Simulation summary

C1b MnNiSb
functional: CHGNet 0.3.0 (machine-learned potential)
volume: 17.3 Å³ per atom
experimental value: volume 17.35 Å³/atom (diffraction)

GeSe3Zn2 (space group P3m1, no. 156), keeping the Zn2GeS3 lattice
functional: rev-vdW-DF2
mean distance to the nearest neighbour: 2.398 Å
mean distance from the Se site to its first shell of neighbours: 2.423 Å